DFT results

Task: estimate the r2SCAN+rVV10 result for NaY(IO$_{3}$)$_{4}$ (Cc).
Answer: average volume per atom 14.8 Å³/atom
In experiments on it, the volume is 15.15 Å³/atom (293 K, diffraction).

Q: What does DFT (r2SCAN) give for KBaNbO$_{4}$ (I4mm)?
A: The average volume per atom is 15.6 Å³/atom.